Calculations on cubic Ba2IrZnO6 [No. 225] (at 6 GPa) with r²SCAN (remark: not the ground state; without LO-TO splitting) yield a highest-frequency Γ mode without LO–TO splitting of 767 1/cm. With SevenNet-l3i5 (machine-learned potential), we obtain for ordered In$_{0.6}$Ga$_{0.4}$P$_{0.4}$Sb$_{0.6}$ [R3m, #160] (-0.5% uniaxial deformation along [0001]) (remark: without LO-TO splitting) a highest-frequency Γ mode without LO–TO splitting of 313 1/cm. With r²SCAN, we obtain for ordered In$_{0.75}$Al$_{0.25}$P$_{0.75}$As$_{0.25}$ [Cm, #8] (remark: without LO-TO splitting) a highest-frequency Γ mode without LO–TO splitting of 412 1/cm. Calculations on RbInSe [Cmcm] (-1% uniaxial strain along [010]) with r²SCAN (remark: doubtful: differences from other cells or methods may come from unequal k-meshes, smearings or other settings; without LO-TO splitting) yield a highest-frequency Γ mode without LO–TO splitting of 182 1/cm. Calculations on KNbS$_{2}$ [P6$_{3}$/mmc, #194] with r²SCAN (remark: without LO-TO splitting) yield a highest-frequency Γ mode without LO–TO splitting of 408 1/cm. Calculations on tetragonal perovskite potassium niobate (-1.5% uniaxial deformation along [001]) with r²SCAN (remark: without LO-TO splitting) yield a highest-frequency Γ mode without LO–TO splitting of 592 1/cm. When unstrained KNbO3 (orthorhombic perovskite, Amm2) is measured, the highest zone-centre phonon is 602 cm⁻¹ (ceramic, 300 K, Raman scattering). With SG4, we obtain for CsCd$_{4}$P$_{2}$As [P4/mmm, #123] (with the lattice vectors of CsMg$_{4}$P$_{2}$As) (remark: without LO-TO splitting) a highest-frequency Γ mode without LO–TO splitting of 263 1/cm. Calculations on ordered Cs$_{0.2}$Rb$_{0.4}$K$_{0.4}$H [C2/m, #12] with r²SCAN (remark: without LO-TO splitting) yield a highest-frequency Γ mode without LO–TO splitting of 733 1/cm.